Simulation summary

According to MS1, tetragonal MoSi2C3 (I-4m2) has a cell volume per atom of 11.3 Å3/atom. At the HSE06 level, trigonal strontium iridium rhodium sulfide (SrIrRhS6) (P312) shows a cell volume per atom of 19.7 Å3/atom. According to PET-OMat-S (machine-learned potential), tetragonal rubidium gold chloride (Rb2AuCl) (P4/mmm) has a cell volume per atom of 34.6 Å3/atom. At the HISS level, rhombohedral ordered CdS0.25Se0.5Te0.25 (R3m) (biaxially strained by -1% in the (10-10) plane) shows a cell volume per atom of 28.8 Å3/atom. According to PBEsol, trigonal barium indium tin hydride (BaInSnH) (P3m1) has a cell volume per atom of 25.4 Å3/atom. At the PET-OMAD-S (machine-learned potential) level, rhombohedral GaZnPS (R3m) shows a cell volume per atom of 19.7 Å3/atom. At the r2SCAN level, tetragonal BiIn4Sb2Se (I-42m) (biaxially strained by -1% in the (100) plane) shows a cell volume per atom of 35.6 Å3/atom. At the MACE-MPA-0 (machine-learned potential) level, orthorhombic ordered Hf0.5Ti0.5W3 (Cmmm) shows a cell volume per atom of 16.6 Å3/atom. At the PET-OMat-S (machine-learned potential) level, TaRh3 (P63/mmc) shows a cell volume per atom of 14.8 Å3/atom. As measured, TaRh3 (Pm-3m) has a volume of 14.38 Å³/atom (diffraction). According to GAM, orthorhombic Mo-Ir compound MoIr5 (Cmmm) (at 16 GPa) has a cell volume per atom of 13.8 Å3/atom. According to r2SCAN, rhombohedral Al4BAs3Sb2 (R3m) has a cell volume per atom of 23.7 Å3/atom. At the r2SCAN+D4 level, O (Cmcm) (at 1.5 GPa) shows a cell volume per atom of 10.7 Å3/atom. At the PBEsol level, rhombohedral ordered AlP0.5As0.5 (R-3m) (biaxially strained by +0.8% in the (0001) plane) shows a cell volume per atom of 17.1 Å3/atom. According to HSE06+D3, YFI2 (P63/mmc) has a cell volume per atom of 28.7 Å3/atom. At the rVV10 level, monoclinic TeBr3 (Cm) shows a cell volume per atom of 33.9 Å3/atom. According to r2SCAN, hexagonal InZr4C2S (P-6m2) has a cell volume per atom of 17.0 Å3/atom. At the LDA level, V2Ta Laves phase (Fd-3m) shows a cell volume per atom of 14.2 Å3/atom. When it is measured, the volume is 15.29 Å³/atom (diffraction). According to r2SCAN, orthorhombic barium calcium cadmium selenide (BaCaCdSe3) (Cmcm) has a cell volume per atom of 29.1 Å3/atom. According to r2SCAN, V5FeRu2 (Cmmm) has a cell volume per atom of 12.8 Å3/atom. According to r2SCAN, rhombohedral ordered Mg0.4Cd0.2Zn0.4Te (R3m) has a cell volume per atom of 31.9 Å3/atom. According to PET-MAD-S 1.6+D3(BJ) (machine-learned potential), hexagonal TiSi2C3 (P63mc) has a cell volume per atom of 11.1 Å3/atom. At the PBEsol level, La2GeMoO8 (I-4) (+0.8% biaxial strain in the (001) plane) shows a cell volume per atom of 13.5 Å3/atom. According to optB88-vdW, rhombohedral Ta-Mo compound TaMo6 (R-3m) (biaxially strained by +2% in the (0001) plane) has a cell volume per atom of 16.4 Å3/atom. According to PBEsol, rhombohedral PbB2HfS6 (R-3) has a cell volume per atom of 21.4 Å3/atom.